Computed values

When Cl6PbTi (R3, rhombohedral) is calculated with vdW-DF2, the lowest ω_opt(Γ) (< 0 if imaginary) is 35.47 cm-1.

We ran GGA-PBE on Fe2LuO4 (C2/m, monoclinic) (+2% equibiaxial strain in (001), other strain components zero) and found that its ⟨d_NN⟩ is 2.026 angstrom, its minimum distance from Fe to its nearest neighbors is 1.981 angstrom and its longest Fe bond length in the first coordination shell is 2.191 angstrom.

We ran HSE06 on LaCo3B4O12 (R32) (+1% biaxial strain in the (0001) plane) and found that its calculated band-gap energy is 3.80 eV.

We ran r²SCAN on trimagnesium diphosphide (Mg3P2) (P-3m1, trigonal) and found that its ρ is 2.316 g/cm^3, its ⟨d_NN⟩ is 2.578 angstrom, its unit cell dimension a is 4.136 angstrom, its cell length c is 6.528 angstrom and its average distance from the P site to its 7 nearest neighbors is 2.675 angstrom. Measurements on Mg3P2 (cubic, anti-Mn2O3 type, Ia-3) find a density of 2.06 g/cm³.

We ran optB88-vdW on MoSeTe (P63mc, hexagonal) and found that its direction-averaged hole mass m_h (harmonic mean) is 1.066 m0, its G_H is 26.42 GPa, its E_Hill is 65.72 GPa, its stiffness matrix element C11 is 136.7 GPa and its stiffness matrix element C12 is 37.62 GPa.

We ran PET-MAD-S 1.6+D3(BJ) (machine-learned potential) on aluminium oxide (Al2O3) (R3m, rhombohedral) (uniaxial strain ε = +1.6% along [0001]) and found that its energy relative to the unstrained structure is 2.728 meV/atom and its uniaxial stress (tension positive) is 6.130 GPa.

We ran GGA-PBEsol on ordered Ge2Al0.5In0.5N (P-6m2, hexagonal) and found that its volume is 17.0 Å^3/atom.

We ran PET-MAD-S 1.6 (machine-learned potential) on CsSnBrI2 perovskite (P4/mmm) and found that its G_H is 8.55 GPa, its E_Hill is 22.01 GPa, its stiffness matrix element C11 is 39.28 GPa, its stiffness matrix element C12 is 4.02 GPa, its stiffness matrix element C13 is 6.85 GPa and its stiffness matrix element C33 is 41.76 GPa.

When ordered Sn0.5Ge0.5O (R-3m, rhombohedral) is calculated with GGA-PBE, the volume is 15.0 Å^3/atom.

When NbSe3SnTe (P3m1, trigonal) is calculated with LDA, the density of states N(E) averaged over approximately E_F ± 0.2 eV is 0.555 states/eV per atom.

We ran PET-MAD-S 1.6 (machine-learned potential) on zinc-blende Si0.5Ge0.5 (F-43m, cubic) and found that its bulk modulus B_0 is 78 GPa.

When Cu2MgO4V (P-6m2, hexagonal) ((0001)-plane biaxial strain: -1%) is calculated with AM05+U, the calculated band-gap energy is 0.00 eV.

We ran optB88-vdW on NiRh5Ti4 (P4/mmm, tetragonal) and found that its magnetic moment is 0.00 μB per atom.

When CdScSi (P-6m2, hexagonal) is calculated with GGA-PBE, the ρ is 5.367 g/cm^3, the ⟨d_NN⟩ is 2.736 angstrom, the unit cell dimension a is 4.488 angstrom, the cell length c is 6.580 angstrom and the average distance from the Cd site to its 3 nearest neighbors is 2.611 angstrom.

We ran GGA-PBEsol on InFe3O6 (R3) (+1% biaxial strain in the (0001) plane) and found that its magnetic moment is 0.50 μB per atom.

When CsPt2Se3 (R-3m, rhombohedral) is calculated with BLYP, the electron effective mass m* is 0.49 m0.

We ran LDA on elemental bismuth (Bi) (Fm-3m, cubic) and found that its density of states N(E) averaged over approximately E_F ± 0.2 eV is 0.694 states/eV per atom and its average Fermi velocity is 13.21 10⁵ m/s.

We ran PET-OMat-S (machine-learned potential) on IrO6PdSr2 (I4/m, tetragonal) and found that its volume is 13.3 Å^3/atom.

When AgNi3F7 (Imma) is calculated with PBE+U, the magnetic moment is 0.00 μB per atom.

We ran LDA on CuNbO3 (R-3c) (-1.2% uniaxial strain along [1-100]) and found that its volume is 10.6 Å^3/atom. Experimentally, unstrained CuNbO3 (C2/m) has a volume of 13.54 Å³/atom (diffraction).

When SrCdO2 (R-3m) is calculated with r²SCAN, the calculated band-gap energy is 2.47 eV.

When ordered In0.5Al0.5P0.5Sb0.5 (Pmm2, orthorhombic) (uniaxial strain ε = +1.2% along [001]) is calculated with PET-OMat-S (machine-learned potential) (remark: without LO-TO splitting), the highest-frequency Γ mode without LO–TO splitting is 352 cm-1.

We ran PET-OMat-S (machine-learned potential) on Ag5Sr2Zn5 (P6mm, hexagonal) ((0001)-plane biaxial strain: +1.5%) and found that its energy relative to the unstrained structure is 2.374 meV/atom and its half-trace of the in-plane stress tensor (compression negative) is 1.181 GPa.

When ordered CsCaCl2.5Br0.5 (Cmmm, orthorhombic) is calculated with rev-vdW-DF2 (remark: without LO-TO splitting), the highest-frequency Γ mode without LO–TO splitting is 267 cm-1.